Bi4 Br3 Cl1 Se4 [Cm, monoclinic]; HISS; calculated band gap 2.06 eV
Br5 Ca4 P1 [C2/m, monoclinic]; r²SCAN; calculated band gap 2.41 eV
InAl4AsSb4 [R3m], -1.5% uniaxial strain along [11-20]; HSE03; calculated band gap 0.31 eV
B2 VRu [Pm-3m, cubic], ε_biax = +3% in the (110) plane, all other strains zero; HSE; calculated band gap 0.00 eV; vs lab value: unstrained VRu (CsCl type, Pm-3m): band gap = 0 eV (a metal, no gap)
As4 In4 S1 Zn1 [R3m, rhombohedral]; rev-vdW-DF2; calculated band gap 0.00 eV
Al1 As4 Ga2 In1 [Pmm2, orthorhombic]; r²SCAN; calculated band gap 0.94 eV
Cd2Zn2S3Se [Cmm2], +3.6% uniaxial strain along [010]; r2SCAN+D3(BJ); calculated band gap 1.60 eV
C3 Sc2 Y4 [C2/m, monoclinic]; DFT-LDA; calculated band gap 0.00 eV
TiFe2Co2Au [Imm2], -1% biaxial strain in the (001) plane; DFT-LDA (remark: doubtful); calculated band gap 0.00 eV
L12 Au3Cu; DFT-LDA; calculated band gap 0.00 eV; vs lab value: band gap = 0 eV (ordered L1_2, metallic, no gap)
Ca3 S4 Sr1 [P4/mmm, tetragonal], ε = +1.5% along [110], all other strain components zero; GGA-PBEsol; calculated band gap 2.21 eV
K2 P1 Rb1 [Fm-3m, cubic]; DFT-LDA; calculated band gap 1.11 eV
Ni2 Pd1 Pt1 V2 [Pmm2, orthorhombic]; HSE; calculated band gap 0.00 eV
ZnSiO3 (zinc metasilicate) [Amm2, orthorhombic]; GW (G₀W₀@r2SCAN); calculated band gap 5.82 eV
Ag1 H3 I1 N1 [P2_1/m, monoclinic]; HSE; calculated band gap 3.15 eV
GaPO4 [I-4]; DSH; calculated band gap 9.86 eV; vs lab value: GaPO4 (P3121): band gap = 7.1 eV
SrCuPtGe2 [I-4m2]; HSE; calculated band gap 0.00 eV
Al1 Ga1 O3 [R32, rhombohedral]; optB88-vdW; calculated band gap 4.28 eV; vs lab value: Al1 Ga1 O3 (alloy, R-3c): band gap = 6.45 eV (film, XPS energy-loss onset)
Hf1 Hg2 Zr3 [P4mm, tetragonal]; r2SCAN+SOC; calculated band gap 0.00 eV
Al9 Ca2 La1 [R-3m, rhombohedral]; OFR2; calculated band gap 0.00 eV
Hf2TeSe [Imma]; r²SCAN; calculated band gap 0.00 eV
Cd3 Se7 Zn4 [R3m, rhombohedral], +1% (0001) biaxial strain; r²SCAN; calculated band gap 1.22 eV
B1 C1 Mn4 [I422, tetragonal]; LAK; calculated band gap 0.00 eV
Br5 Cs2 I1 Th1 [I4mm, tetragonal]; r²SCAN; calculated band gap 4.03 eV